DFT results

Formula; Space group; Case; Method; Result; measured
KBa2Zn2N3; I4/mmm; -; r2SCAN; "modulus of elasticity in shear 22 GPa; Young modulus 57 GPa"; -
TlInS2; I-4m2; -; r2SCAN; V/N 26.3 Å³ per atom; TlInS2 (P63/mmc): volume 23.43 Å³/atom (diffraction)
beryllium orthosilicate; Imma; -; r2SCAN; "theoretical density 3.66 g cm⁻³; formation energy with respect to competing phases 213 meV atom⁻¹; cohesion energy 6.17 eV/atom"; Be2SiO4 (R-3): density 2.96 g/cm³
CuBr; Pa-3; -; r2SCAN+D4; net spin moment 0.00 μB/atom; -
K3CuC4; Ibam; -; DD-r2SCANH with spin-orbit coupling; excess of the smallest direct bandgap over the fundamental bandgap at the DD-r2SCANH level 0.04 eV; -
Ca2Co11Ni6; R-3m; -; r2SCAN; ΔEf 0.03 eV/atom; -
potassium iron disulfide; I-42d; -; r2SCAN linear response; "linear-response magnon bandwidth W 192 meV; Weiss temperature from linear-response exchange parameters -1474 K; linear-response magnon speed 69.6 km s⁻¹; Néel temperature in the mean-field approximation (linear response) 1560 K"; -
elpasolite Rb2NaCrF6; -; -; the calculation of magnetocrystalline anisotropy (cubic symmetry alone, to second order); "self-consistent r2SCAN magnetocrystalline anisotropy constant K 0.00 MJ/m³; E_MCA per magnetic atom (self-consistent r2SCAN+SOC) 0.000 meV; self-consistent r2SCAN anisotropy field 0.0 T; self-consistent r2SCAN energy-product limit 0 kJ/m³; self-consistent r2SCAN magnetic hardness parameter 0.00"; -
LuBiF6; Cmme; -; r2SCAN; net spin moment 0.00 μB/atom; -
Ruddlesden-Popper BaLa2Fe2O7; -; -; r2SCAN+rVV10; "site magnetic moment (max.) 3.71 μB; saturation magnetisation μ_0M_s 0.00 T; energy of the lowest non-ferromagnetic order relative to the ferromagnetic state -344 meV per magnetic atom"; -
Li2SeBr6; P-31m; -; r2SCAN+rVV10; "theoretical density 4.04 g cm⁻³; formation energy with respect to competing phases -3 meV atom⁻¹; cohesion energy 2.50 eV/atom"; -
potassium auride; Fm-3m; -; r2SCAN+rVV10; ΔEf -0.14 eV/atom; -
NaAlSi3O8; P1; -; r2SCAN; V/N 14.1 Å³ per atom; NaAlSi3O8 (P-1): volume 12.77 Å³/atom (diffraction)
Cr3NiAs4; Pmma; -; PBE; ΔEf -0.18 eV/atom; -
Rb2Cd5Sn3; I4/mmm; -; r2SCAN; ΔEf -0.10 eV/atom; -
Fr3Ni2Cl7; Cmmm; -; r2SCAN+U; "theoretical density 4.59 g cm⁻³; formation energy with respect to competing phases 21 meV atom⁻¹"; -
Cs2TlInF6; C2/m; -; HSE06; theoretical direct band gap 5.95 eV; -
LiFe3O2F6; P-421m; -; r2SCAN+U; "theoretical density 4.06 g cm⁻³; formation energy with respect to competing phases 43 meV atom⁻¹"; -
NbNi4Be2Si2; I4/mmm; -; r2SCAN; ΔEf -0.51 eV/atom; -
La2Mn2O5; Cmcm; double counting: following, kelvin: 600; PBEsol+DMFT at 600 K, paramagnetic; "theoretical energy gap of the paramagnetic state from dynamical mean-field theory 3.0 eV; largest long-lived local moment along one axis in paramagnetic DMFT 4.8 μB; max. local √⟨m_z²⟩ (DMFT) 4.84 μB"; -
AlPO4; C2; -; PBEsol; theoretical density 1.93 g cm⁻³; AlPO4 (berlinite, P3121): density 2.65 g/cm³
barium thorium oxide; Imma; -; r2SCAN+rVV10; V/N 18.1 Å³ per atom; BaThO3 (Pm-3m): volume 17.98 Å³/atom (diffraction)
EuCuIn4; Cmcm; -; r2SCAN; V/N 23.5 Å³ per atom; volume 23.38 Å³/atom (diffraction)
Eu2CoH6Cl; R-3m; -; r2SCAN; V/N 12.9 Å³ per atom; -